| Crystal | Space group | Method | Result | measured |
|---|---|---|---|---|
| trigonal Sr$_{3}$Al$_{2}$ZrO$_{8}$ | P$\bar{3}$m1, #164 | DFT-r2SCAN | electron effective mass in the ab plane 0.57 mₑ; effective mass of electrons along the crystallographic c axis 0.71 mₑ | - |
| rhombohedral K$_{2}$AgAsCl$_{6}$ | R$\bar{3}$, #148 | r²SCAN+rVV10 | electron effective mass in the ab plane 0.51 mₑ; effective mass of electrons along the crystallographic c axis 0.46 mₑ | - |
| triclinic NaVBr$_{4}$ | P$\bar{1}$, #2 | r²SCAN+U+rVV10 | distance to the convex hull 36 meV atom⁻¹; ρ 3.96 g cm⁻³ | - |
| tetragonal PdPu$_{2}$N$_{2}$ | I4/mmm, #139 | DFT-r2SCAN | minimum Pd–N interatomic distance 2.10 Å; minimum Pu–N interatomic distance 2.31 Å | - |
| tetragonal MgZrP | P4/nmm, #129 | DFT-r2SCAN | magnitude of C$_{Q}$(Zr) 2.25 MHz; maximum zirconium nuclear quadrupole resonance (NQR) frequency 0.676 MHz; V$_{zz}$ at the P nucleus -2.58 ×10²¹ V/m²; P quadrupolar asymmetry parameter η$_{Q}$ 0.00 | - |
| Sr2(OH)2ICl | P3m1 | DFT-r2SCAN | occupation n_3p per Cl atom 5.8; Cl 3p-band center vs. VBM (occupied states) -2.89 eV | - |
| rhombohedral Sr$_{3}$Rh$_{2}$P | R$\bar{3}$c, #167 | DFT-r2SCAN | V$_{zz}$ at the Sr nucleus 8.12 ×10²¹ V/m²; Sr quadrupolar asymmetry parameter η$_{Q}$ 0.12; magnitude of C$_{Q}$(Sr) 59.9 MHz; maximum strontium nuclear quadrupole resonance (NQR) frequency 9.97 MHz; V$_{zz}$ at the Rh nucleus -8.88 ×10²¹ V/m²; Rh quadrupolar asymmetry parameter η$_{Q}$ 0.00 | - |
| trigonal RbKPbF$_{6}$ | P$\bar{3}$1c, #163 | DFT-r2SCAN | average Bader volume of Rb 27.7 Å^3; average Bader volume of K 20.2 Å^3; average Bader volume of Pb 13.1 Å^3; average Bader volume of F 18.7 Å^3 | - |
| monoclinic La$_{8}$Ag$_{2}$Sn | C2/m, #12 | DFT-r2SCAN | occupation n_5s per Sn atom 1.4; DOS-weighted average of E − E$_{F}$ over occupied Sn 5s states -7.11 eV; occupation n_5p per Sn atom 2.8; DOS-weighted average of E − E$_{F}$ over occupied Sn 5p states -1.91 eV | - |
| cubic TiTa$_{2}$W | Fm$\bar{3}$m, #225 | DFT-r2SCAN | color coordinate L* 72; a* (CIELAB colour) 4; CIELAB b* -2; C*$_{ab}$ 4 | - |
| triclinic C$_{17}$H$_{16}$O$_{4}$ | P1, #1 | r²SCAN+rVV10 shifted to the HSE06 gap | index of refraction at 589 nm along a principal axis tilted 10° from a 1.72; index of refraction at 26° to the b-axis for a wavelength of 589 nm 1.77; principal index of refraction at λ = 589 nm with vibration direction 6° from c 1.92 | - |
| NaCeTi2O6 | R32 | r²SCAN+U | electron effective mass in the ab plane 1.0 mₑ; effective mass of electrons along the crystallographic c axis 0.91 mₑ | - |
| C40 TaSi$_{2}$ | - | DFT-r2SCAN | elastic constant C$_{11}$ 383 GPa; elastic constant C$_{12}$ 75.9 GPa; elastic constant C$_{13}$ 92.3 GPa; elastic constant C$_{33}$ 493 GPa; elastic constant C$_{44}$ 149 GPa | C11 = 375.3 GPa (resonant ultrasound spectroscopy), C12 = 78.4 GPa (resonant ultrasound spectroscopy), C13 = 90.1 GPa (resonant ultrasound spectroscopy), C33 = 476.7 GPa (resonant ultrasound spectroscopy), C44 = 143.7 GPa (resonant ultrasound spectroscopy) |
| Ag3AuZn3 | Cmmm | DFT-r2SCAN | ρλ along the worst axis 14.0 ×10⁻¹⁶ Ω m² | - |
| cubic Y$_{2}$ZnGa | Fm$\bar{3}$m, #225 | DFT-r2SCAN | Bader partial charge averaged over Y sites 1.46 e; Bader partial charge averaged over Zn sites -1.21 e; Bader partial charge averaged over Ga sites -1.70 e | - |
| rhombohedral Mg$_{2}$Ti$_{2}$Ir$_{3}$ | R$\bar{3}$m, #166 | DFT-r2SCAN | R at λ = 450 nm 44 %; R at λ = 550 nm 45 %; R at λ = 633 nm 49 %; R at λ = 650 nm 50 % | - |